Simulation summary

* cubic NbW in Pm3̄m: MACE-MPA-0 (machine-learned potential) bulk elastic modulus 271 GPa
* wurtzite zinc telluride in P6₃mc: PBEsol+D3(BJ) shear modulus (VRH average) 20.90 GPa, Hill-averaged Young's modulus 56.04 GPa, C11 90.25 GPa, C12 48.28 GPa, C13 37.39 GPa; vs lab value: ZnTe (F-43m): shear modulus = 23.5 GPa, Young's modulus = 61.1 GPa
* wurtzite aluminum antimonide in P6₃mc: MACE-MPA-0 (machine-learned potential) cell volume per atom 29.9 Å3/atom; vs lab value: AlSb (F-43m): volume = 28.86 Å³/atom (diffraction)
* Na4AuBiS4 in C2/m, -3.6% uniaxial strain along [010], other dimensions held: DFT (PBEsol) DOS within ~0.2 eV of EF 0.426 states/eV per atom, E_strain 8.468 meV/atom, uniaxial tensile stress (negative in compression) -2.864 GPa
* rhombohedral AsGaInN in R3m: revPBE cell volume per atom 20.2 Å3/atom
* orthorhombic AsBInSb in Pmm2: DFT (PBE) (remark: doubtful) DOS within ~0.2 eV of EF 0.254 states/eV per atom
* orthorhombic silicon dioxide in Pccn, +1% biaxial strain in the (100) plane: PET-OMAD-S+D3(BJ) (machine-learned potential) cell volume per atom 13.8 Å3/atom; vs lab value: unstrained SiO2 (P3121): volume = 12.58 Å³/atom (diffraction)
* rhombohedral CdMnSe₂ in R3̄m, -1.5% uniaxial strain along [0001]: DFT (PBE) calculated electronic band gap 0.00 eV
* trigonal Ag₃Bi₂PS₆ in P3̄m1: DFT (PBE) lattice parameter along the a axis 3.903 Å, unit cell dimension c 19.03 Å, D_calc 6.382 g cm⁻³, ⟨dNN⟩ 2.732 Å
* CdHgS2 in R3m: DFT (PBE) cell volume per atom 26.6 Å3/atom
* orthorhombic AuO₆PSn₂ in Pmm2: PBE0@PBE calculated electronic band gap 1.83 eV
* cubic perovskite strontium zirconium oxide: DFT-LDA Poisson's ratio (Voigt–Reuss–Hill average) 0.264, longitudinal wave velocity of the polycrystalline aggregate 7.513 km/s, polycrystalline transverse sound velocity 4.252 km/s, Debye characteristic temperature from elastic data 586.8 K; vs lab value: SrZrO3 (Pnma): Poisson's ratio = 0.25
* wurtzite cadmium selenide, +1% uniaxial strain along [0001], other dimensions held: Stillinger-Weber (force field) E_strain 0.864 meV/atom, uniaxial tensile stress (negative in compression) 0.997 GPa
* trigonal copper gallium disulfide in P3m1, -3% biaxial strain in the (0001) plane: PET-OMat-S (machine-learned potential) cell volume per atom 18.6 Å3/atom; vs lab value: unstrained CuGaS2 (I-42d): volume = 18.72 Å³/atom (diffraction)
* hexagonal boron nitride in P6₃/mmc, +2% biaxial strain in the (0001) plane: GFN1-xTB (tight binding) cell volume per atom 9.5 Å3/atom; vs lab value: unstrained BN (P63/mmc): volume = 9.04 Å³/atom (diffraction)
* trigonal niobium subcarbide in P3̄m1, +1% biaxial strain in the (0001) plane: DFT (PBEsol) wavenumber of the lowest-lying optical phonon at the Brillouin zone centre (negative if imaginary) 153.1 cm-1
* rhombohedral Cd₂O₇Zn₅ in R3m: DFT (PBE) D_calc 5.785 g cm⁻³, ⟨dNN⟩ 2.019 Å, lattice parameter along the a axis 3.353 Å, unit cell dimension c 58.71 Å, average distance from the Cd site to its 4 nearest neighbors 2.193 Å
* BaCaTi2O6 in P4/mmm: AM05 conduction-band effective mass 0.57 m0
* Ti2HfMoC4 in C2/m, +2.4% uniaxial strain along [010]: DFT-LDA cell volume per atom 10.5 Å3/atom
* tetragonal N₈SiTi₅ in I4̄, +2% uniaxial strain along [100]: GLLB-SC calculated Eg^dir 2.460 eV
* orthorhombic Hf₃N₄Zr in Cmmm, +0.75% biaxial strain in the (001) plane: DFT (PBEsol) distance from N to its farthest first-shell neighbor 2.303 Å, out-of-plane strain normal to (001) -0.526 %
* In6P5As in Cm, +2% uniaxial strain along [001], other dimensions held: DFT (PBE) calculated Eg^dir 0.334 eV
* orthorhombic Cl₂Ni₂OS in Pmm2: optB88-vdW DOS within ~0.2 eV of EF 0.486 states/eV per atom, spin polarization near the Fermi level 32.63 %, largest local magnetic moment (spin contribution) 0.330 Bohr magnetons
* Al2AsSb in P-4m2: r2SCAN+D3(BJ) polycrystalline transverse sound velocity 3.071 km/s, Debye characteristic temperature from elastic data 344.3 K
* GaIn₃Se₄, nanosheet: HSE06@PBE (remark: doubtful) ionization energy 6.33 eV
* cubic Hg₃Sb₂ in Pn3̄m: DFT (PBE) (remark: doubtful: it includes the strain energy of another functional's geometry) ΔEf 0.24 eV per atom
* monoclinic HZO in Pc, at 8 GPa: r2SCAN meta-GGA (remark: doubtful) conduction-band effective mass 1.57 m0
* orthorhombic B₄CaCdH₁₆ in Cmm2: PET-OMat-S (machine-learned potential) cell volume per atom 10.6 Å3/atom
* rhombohedral GeMg₂O₆Sn in R3: DFT (PBE) (remark: without LO-TO splitting) highest phonon wavenumber at q = 0 (without LO–TO splitting) 635 cm-1
* triclinic K₂Li₈NbO₁₀Ta in P1, +0.8% biaxial strain in the (010) plane: DFT-LDA (remark: doubtful) conduction-band effective mass 4.78 m0
* hexagonal Mn₃O₈SbZn₂ in P6₃mc: r2SCAN meta-GGA largest local magnetic moment (spin contribution) 4.270 Bohr magnetons
* Mo4SSe5Te2 in Pm: revTPSS (remark: doubtful) conduction-band effective mass 0.53 m0